First-principles data

We ran HSEsol on an ultrathin sheet of TaSe2 (double layer, interlayer rotation 180°, Se–Se eclipsed across the interface) and found that its computed bandgap is 0.00 eV.
When ordered Mg0.25Cd0.25Hg0.5Se [Pmm2, no. 25] is calculated with PET-OMAD-S (machine-learned potential), the Hill shear modulus is 13.54 GPa, the aggregate Young's modulus Y (VRH) is 37.19 GPa, the highest Γ-point phonon frequency of the simulation cell is 281.1 cm-1, the ν (Hill average) is 0.373, the longitudinal sound velocity vl (polycrystalline) is 3.248 km/s and the vt (polycrystal) is 1.462 km/s.
We ran WC on MnFe2Si [P4/mmm, no. 123] and found that its volume is 11.1 Å3/atom. Measurements on MnFe2Si (Fm-3m) find a volume of 10.92 Å³/atom (diffraction).
When Sr2Zn2In4SnPb [P4mm, no. 99] (m/n superlattice, m = 1, n = 1) is calculated with PET-OMat-S (machine-learned potential), the formation energy per atom is -0.29 eV/atom.
We ran PET-OMat-S (machine-learned potential) on CoNiInSb [Pmn2_1, no. 31] and found that its K0 is 112 GPa.
We ran PET-OMAD-S (machine-learned potential) on InSn [P-6m2, no. 187] (m/n superlattice, m = 3, n = 3) and found that its volume is 26.0 Å3/atom.
When wurtzite GeC [P63mc] is calculated with r²SCAN, the D_calc is 5.893 g cm⁻³, the average nearest-neighbor distance ⟨dNN⟩ is 1.976 Å, the unit-cell edge length a is 3.222 Å, the c is 5.305 Å and the average distance from Ge to its 4 nearest neighbors is 1.979 Å.
We ran PET-OMAD-S (machine-learned potential) on BiInAsP [R3m, no. 160] (m/n superlattice, m = 2, n = 2) and found that its volume is 23.4 Å3/atom.
We ran r²SCAN on TaNb2WGa2 [P4mm, no. 99] (m/n superlattice, m = 2, n = 2) and found that its volume is 16.7 Å3/atom.
We ran rev-vdW-DF2 on TaPtSe4 [P-3m1, no. 164] (m/n superlattice, m = 1, n = 1) and found that its elastic stiffness constant C33 is 33.88 GPa, its elastic stiffness constant C44 is 15.41 GPa and its ν (Hill average) is 0.247.
When L12 PtNi3 [Pm-3m, no. 221] is calculated with LDA, the formation energy per atom is -0.05 eV/atom.
When ordered Hf0.5Ti0.5Fe4Zn [P-4m2, no. 115] (m/n superlattice, m = 2, n = 2) is calculated with PBEsol (remark: doubtful), the net magnetic moment μ is 0.95 μ_B/atom.
When CoPdPt6Si4 [Pm] is calculated with HSE06, the volume is 14.1 Å3/atom.
We ran r²SCAN on Sr2Pt6BC [P4mm, no. 99] (m/n superlattice, m = 2, n = 2) and found that its volume is 16.4 Å3/atom.
When V4Cr [R-3m] is calculated with r²SCAN, the unit-cell edge length a is 4.161 Å, the c is 12.83 Å, the D_calc is 6.621 g cm⁻³, the average nearest-neighbor distance ⟨dNN⟩ is 2.507 Å and the average distance from V to its 8 nearest neighbors is 2.564 Å.
When Hf2Zr2MnFe3 [P4/mmm, no. 123] (m/n superlattice, m = 4, n = 4) is calculated with PBEsol+DMFT, the computed bandgap is 0.00 eV.
When RuCoCuAl [P4mm, no. 99] is calculated with r²SCAN, the formation energy per atom is -0.09 eV/atom.
We ran PBEsol on CaCe3Se2S2 [Cmmm, no. 65] (m/n superlattice, m = 1, n = 1) and found that its average distance from S to its 6 nearest neighbors is 2.875 Å.
When WPd2Cd [R-3m] is calculated with PET-OMAD-S (machine-learned potential), the K0 is 177 GPa.
When ZrTaCo [Fmmm, no. 69] is calculated with MGGAC, the electronic DOS in a window of about ±0.4 eV centered on the Fermi energy is 0.945 states/eV per atom.
We ran AM05 on AuB2 [P6/mmm, no. 191] and found that its volume is 10.7 Å3/atom. In the lab, it shows a volume of 10.02 Å³/atom (diffraction).
We ran MACE-MPA-0+D3(BJ) (machine-learned potential) on K2CeI5Br [Cm, no. 8] and found that its formation energy per atom is -1.67 eV/atom.
When CuIrAl10 [Pmmm] (1 + 1 superlattice) is calculated with HSE06, the computed bandgap is 0.00 eV.
When LaCmCl6 [P-6] is calculated with r²SCAN (remark: doubtful: it includes the strain energy of another functional's geometry), the formation energy per atom is -2.65 eV/atom.
When ordered Sr0.5Ca0.5O [R-3m, no. 166] (m/n superlattice, m = 2, n = 2) is calculated with HSE06, the computed bandgap is 4.89 eV.
When Hf2TiN [Cmmm, no. 65] is calculated with HISS, the computed bandgap is 0.00 eV.
We ran EAM (force field) on Co10CuPd [P-6m2, no. 187] (m/n superlattice, m = 1, n = 1) and found that its elastic stiffness constant C44 is 55.68 GPa, its ν (Hill average) is 0.347, its longitudinal sound velocity vl (polycrystalline) is 5.286 km/s, its vt (polycrystal) is 2.557 km/s and its elastic-constant Debye temperature TD is 378.1 K.
When InCl [Fm-3m, no. 225] is calculated with AFQMC, the cohesion energy is 2.939 eV/atom. Experimentally, InCl (P213) has a cohesive energy of 2.95 eV per atom.
We ran r²SCAN on MgAlGaSe4 [P222] (1 + 1 superlattice) and found that its computed bandgap is 1.89 eV.
We ran HSE06 on rock-salt VC [Fm-3m] and found that its volume is 8.7 Å3/atom. When VC (Fm-3m) is measured, the volume is 9.14 Å³/atom (diffraction).
We ran PBEsol on FeNiCo6Al4 [Pmmm, no. 47] (m/n superlattice, m = 2, n = 2) and found that its electronic DOS in a window of about ±0.4 eV centered on the Fermi energy is 0.696 states/eV per atom, its spin polarisation near the Fermi level is -30.01 % and its maximum local spin moment is 2.717 μB.
When ordered Si0.5Ge0.5S2 [P-3m1, no. 164] (m/n superlattice, m = 1, n = 1) is calculated with LDA, the volume is 18.0 Å3/atom.